Computed values

CoAgSi₂ (Pmc2₁, no. 26)
functional: revPBE
DOS near E_F (about ±0.2 eV): 0.370 states/eV per atom

Ge13Si3 (Cm), -1.5% uniaxial strain along [010]
functional: GFN1-xTB (tight binding)
mean atomic volume: 23.7 Å³ per atom

Ge3Si (P3m1), +2.4% biaxial strain in the (0001) plane
functional: r²SCAN
mean atomic volume: 23.0 Å³ per atom

ordered In₀.₂₅Ga₀.₇₅S (P3m1, no. 156)
functional: rev-vdW-DF2
formation energy: -0.68 eV atom⁻¹

WMoS2Se2, sheet, +2.25% biaxial strain in its plane
functional: GFN1-xTB (tight binding)
strain-induced change in total energy: 10.76 meV per atom
avg. in-plane σ_2D (tension > 0): 2.369 N/m

NbNi3 (Pmmn), -1.2% biaxial strain in the (010) plane
functional: r²SCAN
calculated E_gap: 0.00 eV

NbTi (Pm-3m)
functional: SCAN
mean atomic volume: 17.2 Å³ per atom

InBPAs (P3m1, no. 156)
functional: GGA-PBEsol
remark: without LO-TO splitting
top zone-centre optical mode: 691 1/cm

tetragonal ZrO₂
functional: PET-OMAD-S (machine-learned potential)
mean atomic volume: 11.1 Å³ per atom
experimental value: volume 11.16 Å³/atom (diffraction)

antifluorite K₂Se, +1.5% (001) biaxial strain
functional: HSE06@PBE
calculated lowest direct band-gap energy E_dir: 3.071 eV

WC (F-43m, no. 216)
functional: r²SCAN
mean atomic volume: 12.8 Å³ per atom
experimental value: WC (P-6m2): volume 10.38 Å³/atom (diffraction)

SiBr4 (P21/c), +1.5% uniaxial strain along [001]
functional: r2SCAN+D3(BJ)
average electron effective mass: 0.73 m_0

ordered Zr₀.₅Ti₀.₅Si₂ (Amm2, no. 38), +2.4% (001) biaxial strain
functional: GGA-PBEsol
mean atomic volume: 15.6 Å³ per atom

LiCr₃O₂F₆ (P2₁/c, no. 14)
functional: PBE+U
net magnetization: 0.25 μ_B/atom

TiTaMoAl (F-43m, no. 216)
functional: LDA (VWN)
calculated E_gap: 0.00 eV

LiNbSe₃ (R-3c, no. 167), at p = 4 GPa
functional: LAK
DOS near E_F (about ±0.2 eV): 0.113 states/eV per atom

ordered In₀.₂₅Ga₀.₇₅Te₀.₂₅Se₀.₇₅ (P3m1, no. 156)
functional: PBEsol+D3(BJ)
remark: doubtful: it includes the strain energy of another functional's geometry
formation energy: -0.41 eV atom⁻¹

NiPd (P-3m1, no. 164), -2.25% [1-100] uniaxial strain
functional: PET-OMat-S (machine-learned potential)
mean atomic volume: 13.2 Å³ per atom

AgCu2 (P-3m1)
functional: r²SCAN
DOS near E_F (about ±0.2 eV): 0.275 states/eV per atom
mean Fermi velocity ⟨v_F⟩: 11.88 10⁵ m/s

TaPtTe4 (P2/m)
functional: DFT-LDA
remark: doubtful: it includes the strain energy of another functional's geometry
formation energy: -0.23 eV atom⁻¹

ordered PbSi₀.₅Ge₁.₅ (P3m1, no. 156)
functional: GGA-PBEsol
mean atomic volume: 27.9 Å³ per atom

In₅GaN₆ (P3m1, no. 156), -3% [11-20] uniaxial strain
functional: GGA-PBEsol
strain-induced change in total energy: 6.944 meV per atom
uniaxial tensile stress (negative in compression): -4.983 GPa

GaAlSb2 (P-4m2), at 4 GPa
functional: GGA-PBE
lowest Γ-point phonon frequency excluding acoustic modes (imaginary reported as negative): 49.28 1/cm

ordered In₀.₅Al₀.₅GaO₃ (R3, no. 146), +3% [1-100] uniaxial strain
functional: GGA-PBE
lattice parameter c: 13.75 Å
density ρ: 5.894 g/cc
average distance from each atom to its closest neighbor: 1.954 Å
shortest In–neighbor distance in the first coordination shell: 2.102 Å
largest In–ligand distance in the first coordination shell: 2.342 Å

ZrS₂ (P4₂/nmc, no. 137)
functional: PET-MAD-S 1.6 (machine-learned potential)
lowest Γ-point phonon frequency excluding acoustic modes (imaginary reported as negative): -95.45 1/cm

CrFeB₈ (C2/m, no. 12)
functional: DFT-LDA
calculated E_gap: 0.00 eV

MgNb₂O₆ (P-42₁m, no. 113)
functional: r²SCAN
calculated E_gap: 2.90 eV
experimental value: MgNb2O6 (Pbcn): optical gap 4.2 eV (single crystal, 15 K, optical absorption edge)

GeSi₂ (C2/m, no. 12), -1.5% [100] uniaxial strain
functional: GFN1-xTB (tight binding)
mean atomic volume: 22.7 Å³ per atom

ordered Ge₁.₅SnSi₀.₅N₄ (Pm, no. 6), +2% [100] uniaxial strain
functional: HSE06@PBE
calculated lowest direct band-gap energy E_dir: 2.735 eV

WC-type TaAs, -3% (0001) biaxial strain
functional: GGA-PBE
lowest Γ-point phonon frequency excluding acoustic modes (imaginary reported as negative): 239.3 1/cm

CuAuBrI (Pmm2, no. 25), at p = 4.5 GPa
functional: GGA-PBEsol
largest Cu–ligand distance in the first coordination shell: 2.495 Å
change in cell volume: -7.538 %

CsNbWO6 (Imma), +3% biaxial strain in the (100) plane
functional: GGA-PBEsol
average electron effective mass: 0.84 m_0